With DFT (r2SCAN), we obtain for K3Sr2AmO6 (C2/m) a volume of 17.4 Å³/atom.

Calculations on As3Se4 (#12) with r2SCAN+rVV10 yield a volume of 23.1 Å³/atom.

Calculations on intermetallic Nb6RuIn (#200) with DFT (r2SCAN) yield a volume of 17.8 Å³/atom.

Calculations on hafnium ruthenium arsenide (Hf6RuAs2) (#189) with DFT (r2SCAN) yield a volume of 19.2 Å³/atom.

Calculations on Y8MgC4 (C2/m) with DFT (r2SCAN) yield a volume of 22.7 Å³/atom.

With DFT (r2SCAN), we obtain for intermetallic NbRuRhZn (#216) a volume of 14.5 Å³/atom.

Calculations on strontium magnesium plutonium oxide (Sr2MgPuO6) (#14) with DFT (r2SCAN) yield a volume of 13.5 Å³/atom.

Calculations on C14H18Br2I2N2 (P-1) with r2SCAN+rVV10 yield a volume of 11.8 Å³/atom. In experiments on it, the volume is 12.17 Å³/atom (120 K, diffraction).

With r2SCAN+rVV10, we obtain for potassium thallium bromide (K3TlBr4) (#139) a volume of 35.2 Å³/atom.

Calculations on Y4AlSe3 (Pm-3m) with DFT (r2SCAN) yield a volume of 24.8 Å³/atom.

Calculations on zinc technetium fluoride (ZnTcF6) (#163) with DFT (r2SCAN) yield a volume of 12.5 Å³/atom.

Calculations on intermetallic ScMnRuAl (#216) with DFT (r2SCAN) yield a volume of 15.3 Å³/atom.

Calculations on intermetallic Ag6AuIn (#187) with DFT (r2SCAN) yield a volume of 17.8 Å³/atom.

With DFT (r2SCAN), we obtain for Au2SbTe (#166) a volume of 23.6 Å³/atom.

Calculations on Mg3Al4Ge2 (P-62m) with DFT (r2SCAN) yield a volume of 18.5 Å³/atom.

With r2SCAN+rVV10, we obtain for GdCCl (C2/m) a volume of 20.3 Å³/atom.

With DFT (r2SCAN), we obtain for intermetallic Zr6AgBi2 (#189) a volume of 23.1 Å³/atom.

With r2SCAN+U+rVV10, we obtain for Rb2VI5Br (#42) a volume of 37.6 Å³/atom.

With DFT (r2SCAN), we obtain for PaCuGe (P-6m2) a volume of 18.9 Å³/atom.

With DFT (r2SCAN), we obtain for intermetallic Ni3Pd (#194) a volume of 11.8 Å³/atom.

With r2SCAN+rVV10, we obtain for barium iridium gold iodide (Ba4IrAuI2) (#10) a volume of 38.6 Å³/atom.

With r2SCAN+rVV10, we obtain for K2MgBr6 (C2/m) a volume of 31.4 Å³/atom.

With DFT (r2SCAN), we obtain for barium yttrium copper oxide (Ba8Y4Cu12O27) (#12) a volume of 13.6 Å³/atom.

Calculations on titanium silicide (Ti3Si) (#221) with DFT (r2SCAN) yield a volume of 15.5 Å³/atom.